{"formula": "monoclinic LaGa3O6", "sg": "C2/c", "xc": "HSE", "volume per atom [Å^3/atom]": 12.3}
{"formula": "tetragonal YThSb2", "sg": "I4_1/amd", "xc": "r²SCAN+rVV10", "calculated E_gap [eV]": 0.00}
{"formula": "cubic LaCo13", "sg": "Fm-3c", "xc": "a learned potential, at 300 K with vibrations, on a structure that the potential relaxed and DFT didn't", "V(300 K) from an ML potential including phonons [Å^3/atom]": 12.82, "experiment": "volume = 12.99 Å³/atom (diffraction)"}
{"formula": "Zr2BeBN", "sg": "R3m", "xc": "r²SCAN", "r2SCAN resistivity of a square wire of width 8 nm at 300 K [uOhm cm]": 39.9}
{"formula": "PaCoSn", "sg": "F-43m", "case": "temperature: 900, bands: hse06, carriers: holes, doping: 19", "xc": "strained cells' stresses (r²SCAN)", "longitudinal modulus C_L as entered in AMSET [GPa]": 210}
{"formula": "tetragonal BaLa2CoS5", "sg": "I4/mcm", "xc": "Boltzmann equation in r²SCAN", "remark": "without scattering by spins", "ratio of κ_L in the most conductive direction to that in the least conductive at 300 K (Boltzmann transport, r²SCAN)": 1.01, "minimum principal component of κ_ph(300 K) from the BTE at the r²SCAN level [W m-1 K-1]": 1.52, "isotropic average of the lattice thermal conductivity at 300 K at the r2SCAN level [W m-1 K-1]": 1.5}
{"formula": "YThB5", "sg": "Pnma", "xc": "r²SCAN, at 300 K with vibrations", "r2SCAN volume at 300 K including vibrational effects [Å^3/atom]": 13.11}
{"formula": "rhombohedral NF3·3HF", "sg": "R-3", "xc": "BSE on r²SCAN", "N K-edge linear dichroism [Mb]": 16.74, "E_CBM − E_peak for the first N K-edge XANES peak (BSE) [eV]": 9.5}
{"formula": "Li2Ti3Fe2Co2Ge3", "sg": "Imm2", "xc": "r²SCAN+rVV10", "formation enthalpy [eV atom⁻¹]": -0.40}
{"formula": "tetragonal Ta3B2", "sg": "P4/mbm", "case": "(111) facet", "xc": "r²SCAN", "electron work function [eV]": 4.57}
{"formula": "orthorhombic Mg(XeF2)2(AsF6)2", "sg": "Pbam", "xc": "r²SCAN+rVV10", "volume per atom [Å^3/atom]": 15.8}
{"formula": "monoclinic Co2(TeO3)Cl2", "sg": "P2_1/m", "xc": "r²SCAN+U+rVV10", "maximum local moment m_max [μ_B]": 2.58, "volume magnetization μ_0M [T]": 0.00, "energy change from FM to the most stable non-FM ordering [meV per magnetic atom]": -15}